Simulation summary

| Formula | Space group | System | Method | Remark | Result | measured |
|---|---|---|---|---|---|---|
| cubic HgTe | F-43m | under uniaxial strain of +2% in the [111] direction, other dimensions fixed | DFT (r2SCAN) | - | lowest optical phonon at the zone centre (negative if imaginary) 93.80 cm⁻¹ | - |
| Ca6PtAg | Amm2 | under uniaxial strain of +2.25% in the [010] direction, other dimensions fixed | DFT (r2SCAN) | - | density of states within about 0.2 eV of the Fermi level 0.691 states/eV per atom; energy relative to the unstrained cell 2.197 meV/atom; uniaxial stress, positive in tension 0.999 GPa | - |
| MgCd2ZnSO3 | Pm | - | SevenNet-0 (machine-learned potential) | without LO-TO splitting | highest zone-center phonon frequency 487 cm-1 | - |
| CuRh2Pt | I4/mmm | - | DFT (PBEsol) | - | phonon-limited resistivity at 300 K 11.9 μΩ cm | - |
| Cs2KOBr | P4/mmm | - | DFT (PBEsol) | - | hole mass (harmonic mean over directions) 0.796 m_e; shear modulus (Hill average) 10.24 GPa; Young's modulus (Hill average) 25.90 GPa; elastic constant C11 37.88 GPa; elastic constant C12 7.16 GPa | - |
| La4Pd2Zn2BC | I4/mmm | - | DFT (r2SCAN) | without LO-TO splitting | highest zone-center phonon frequency 797 cm-1 | - |
| Tl4AgBr3I2 | C2/m | - | hybrid DFT (HSE06) | - | calculated band gap 2.88 eV | - |
| Ba2AuAs | Fm-3m | - | MACE-MPA-0 (machine-learned potential) | - | formation energy -0.94 eV/atom | - |
| ZnO2 | Pa-3 | +0.5% biaxial strain in the (110) plane | DFT (r2SCAN) | - | calculated smallest direct gap 2.998 eV | - |
| Fr2PbCl4 | I4/mmm | - | hybrid DFT (HSE06) | without LO-TO splitting | highest zone-center phonon frequency 187 cm-1 | - |
| Ba2Pb2SbSe2Br | I4/mmm | - | DFT (PBEsol) | - | volume 34.5 Å³/atom | - |
| HfZrSnSe6 | R3 | - | HSE06+D3(BJ) | - | calculated band gap 0.48 eV | - |
| ordered Cd0.4Zn0.6Se0.8Te0.2 | Imm2 | - | DFT (r2SCAN) | - | lowest optical phonon at the zone centre (negative if imaginary) 33.82 cm⁻¹ | - |
| NaTaN2 | I-42d | - | PET-MAD-S 1.6+D3(BJ) (machine-learned potential) | - | elastic constant C44 48.23 GPa; Poisson's ratio (Hill average) 0.277; longitudinal speed of sound in a polycrystal 4.220 km/s; transverse speed of sound in a polycrystal 2.343 km/s; elastic Debye temperature 311.8 K | - |
| ZnSiAs2 | R3m | (11-20) biaxial strain, ε = -1% | DFT (r2SCAN) | - | lattice constant c 19.09 Å; density 4.692 g/cm³; mean distance to the nearest neighbour 2.345 Å; shortest distance from Si to its first shell of neighbours 2.275 Å; longest distance from Si to its first shell of neighbours 2.485 Å; strain normal to the (11-20) plane 0.846 % | unstrained ZnSiAs2 (chalcopyrite, I-42d): density 4.7 g/cm³ |
| MgVFe4 | F-43m | fixed MgTiFe4 cell | PBEsol+DMFT | - | largest lasting moment of a d shell in the paramagnet 1.301 μB; largest instantaneous moment of a d shell 2.228 μB; mass enhancement of the quasiparticles 3.027 | - |
| ZnPbF6 | R-3 | +2% axial strain in the [1-100] direction | hybrid DFT (HSE06) | without LO-TO splitting | highest zone-center phonon frequency 584 cm-1 | - |
| Ba3Mg2ZnCu6 | C2/m | - | PET-OMAD-S (machine-learned potential) | - | formation energy -0.02 eV/atom | - |
| Ba2V3O9 | P21 | - | DFT (r2SCAN) | - | net magnetic moment 0.07 μB/atom | - |
| TaZn3 | Pm-3m | - | DFT (r2SCAN) | - | electron-phonon coupling constant λ 0.199; electrons' mean free path at 300 K 14.32 nm | - |
| TiRuAl | Cmcm | - | TM | - | calculated band gap 0.00 eV | - |
| ordered Hf0.5Ti0.5Au | P4mm | (001) biaxial strain, ε = -0.75% | DFT (PBEsol) | - | lowest optical phonon at the zone centre (negative if imaginary) 102.0 cm⁻¹ | - |
| LaSi2 | P63mc | - | SOGGA | - | formation energy -0.55 eV/atom | LaSi2 (I41/amd): formation enthalpy -44.4 kcal/mol (298 K) |
| Bi2O2Se | I4/mmm | +1% uniaxial strain along [001] | TM | - | volume 18.5 Å³/atom | unstrained Bi2O2Se (I4/mmm): volume 18.49 Å³/atom (diffraction) |
| NiSe2 | P-3m1 | +2.4% biaxial strain in the (0001) plane | r²SCAN+D3(BJ) | - | lattice constant a 3.626 Å; lattice constant c 4.818 Å; density 6.557 g/cm³; mean distance to the nearest neighbour 2.406 Å; shortest distance from Ni to its first shell of neighbours 2.406 Å; longest distance from Ni to its first shell of neighbours 2.406 Å | unstrained NiSe2 (cubic, Pa-3): density 6.795 g/cm³ (293 K, X-ray cell volume) |
| CdIn2PbO6 | R-3 | - | hybrid DFT (HSE06) | - | calculated smallest direct gap 1.425 eV; hole mass (harmonic mean over directions) 1.432 m_e | - |
| Cd3HgSSe3 | Pm | - | DFT (PBEsol) | - | transverse speed of sound in a polycrystal 1.572 km/s; elastic Debye temperature 175.1 K | - |
| InAl4AsSb4 | R3m | - | DFT (r2SCAN) | - | density 4.458 g/cm³; mean distance to the nearest neighbour 2.627 Å; lattice constant a 4.359 Å; lattice constant c 53.28 Å; mean distance from the In site to its 4 nearest neighbours 2.707 Å | - |
| Ag2PbSeTe2 | Cmc21 | - | PET-MAD-S 1.6 (machine-learned potential) | - | lowest optical phonon at the zone centre (negative if imaginary) 21.02 cm⁻¹ | - |
| ordered Zn0.75Hg0.25S0.5Se0.5 | C2 | - | DFT (PBEsol) | doubtful | mean electronic relative permittivity 7.882; long-wavelength refractive index (mean over directions) 2.807 | - |
| CaB2C2 | Pnnm | - | MACE-MPA-0 (machine-learned potential) | without LO-TO splitting | highest zone-center phonon frequency 877 cm-1 | - |
| Co2Ni3Cu | P4/mmm | - | DFT (r2SCAN) | - | lattice constant a 2.461 Å; lattice constant c 10.61 Å; density 9.240 g/cm³; mean distance to the nearest neighbour 2.449 Å; mean distance from Cu to its 12 nearest neighbours 2.494 Å | - |